At the HSE06 level, CuGaSnSe$_{4}$ (I$\bar{4}$, No. 82) shows a calculated band gap of 1.41 eV. Experiment gives CuGaSnSe4 (tetragonal) a band gap of 1.42 eV. At the r²SCAN level, DyCo2Si2 (I4/mmm) (remark: 4f levels left out) shows a calculated band gap of 0.00 eV. At the HSE06 level, bismuthyl nitrate (Pcca, No. 54) shows a calculated band gap of 4.09 eV. According to vdW-DF3-opt2, TlBiCl$_{6}$ (C2/m, No. 12) has a calculated band gap of 1.42 eV. According to r²SCAN, K2NiF4-type Cs2CdCl4 (I4/mmm) has a calculated band gap of 3.81 eV. Measurements on Cs2CdCl4 (Ruddlesden-Popper n=1, I4/mmm) find an optical gap of 4.91 eV (nanostructure, 11 nm, diffuse reflectance UV-vis). According to HSE06, Li$_{2}$BaCaH$_{6}$ (P4/mmm, No. 123) has a calculated band gap of 2.67 eV. According to r²SCAN, Dy$_{2}$CoGa$_{8}$ (P4/mmm, No. 123) (remark: 4f levels left out) has a calculated band gap of 0.00 eV. According to HSE06, YZnAsO (P4/nmm, No. 129) has a calculated band gap of 1.80 eV. Experimentally, YZnAsO (P4/nmm) has a band gap of 1.9 eV (optical). According to HSE06+D3, Cs$_{2}$Ba$_{2}$Mg$_{3}$(CO$_{3}$)$_{6}$ (R$\bar{3}$, No. 148) has a calculated band gap of 5.25 eV. According to HSE06, CsVB$_{2}$O$_{6}$ (Pmn2$_{1}$, No. 31) has a calculated band gap of 4.07 eV. At the GW (G0W0@r2SCAN) level, NaAs$_{2}$F$_{7}$ (C2, No. 5) shows a calculated band gap of 8.76 eV. According to r²SCAN, Ba$_{2}$ZnGe$_{2}$S$_{7}$ (P$\bar{4}$2$_{1}$m, No. 113) has a calculated band gap of 2.21 eV. According to DD-r2SCANH, tetragonal sodium aluminum hydride has a calculated band gap of 7.38 eV. According to HSE06, CaAu$_{2}$S$_{2}$ (I4$_{1}$/amd, No. 141) has a calculated band gap of 2.08 eV. At the HSE06 level, Tl3SbO3 (P213) shows a calculated band gap of 2.36 eV. According to r²SCAN, CoAs (Pnma) has a calculated band gap of 0.00 eV. Measurements on CoAs (Pnma) find a band gap of 0 eV (a metal, no gap). At the r2SCAN+rVV10 level, RbYO2 (R-3m) shows a calculated band gap of 4.11 eV. According to r²SCAN, La2CeO5 (R-3m) has a calculated band gap of 2.23 eV. At the r²SCAN level, Li$_{2}$SO$_{4}$·H$_{2}$O (P2$_{1}$, No. 4) shows a calculated band gap of 6.48 eV. According to HSE06, In$_{6}$TeO$_{12}$ (R$\bar{3}$, No. 148) has a calculated band gap of 2.87 eV. According to r2SCAN+rVV10, TaReO$_{6}$ (C2, No. 5) has a calculated band gap of 1.53 eV. According to HSE06, RbYTe$_{2}$ (P6$_{3}$/mmc, No. 194) has a calculated band gap of 2.04 eV. According to r²SCAN, CmCrGe$_{3}$ (P6$_{3}$/mmc, No. 194) has a calculated band gap of 0.00 eV. At the HSE06 level, LiLaSiS4 (Ama2) shows a calculated band gap of 3.55 eV. Experiment gives it a band gap of 3.71 eV. According to r2SCAN+U, Bi$_{2}$CoAlO$_{6}$ (R3, No. 146) has a calculated band gap of 2.06 eV. At the r²SCAN level, TbNi2Ge2 (I4/mmm) (remark: 4f levels left out) shows a calculated band gap of 0.00 eV. According to r2SCAN+rVV10, NbOCl$_{2}$F (Cmc2$_{1}$, No. 36) has a calculated band gap of 2.01 eV. According to HSE06, K$_{3}$Bi$_{7}$Se$_{12}$ (P$\bar{3}$, No. 147) has a calculated band gap of 1.56 eV. According to r2SCAN+rVV10, MoO3-II (P21/m) has a calculated band gap of 2.33 eV. When MoO3 (orthorhombic alpha-MoO3, Pnma) is measured, the band gap is 3.2 eV. At the HSE06 level, Rb$_{2}$CdO$_{2}$ (Pbcn, No. 60) shows a calculated band gap of 2.68 eV. At the HSE06 level, BiCuO$_{2}$ (P2$_{1}$/m, No. 11) shows a calculated band gap of 1.83 eV. According to HSE06, antimonyl chloride (P4/nmm, No. 129) has a calculated band gap of 2.70 eV.